In the lab, unstrained InGaO3 (P63/mmc) shows a volume of 11.42 Å³/atom (diffraction). Calculations on monoclinic InGaO₃ ((010) biaxial strain, ε = +1.5%) with PET-OMat-S (machine-learned potential) yield a volume of 13.1 Å³/atom.

Calculations on HfTi₅C₃N₃ (space group Cm) with PET-OMAD-S (machine-learned potential) yield a formation energy of -1.48 eV/atom.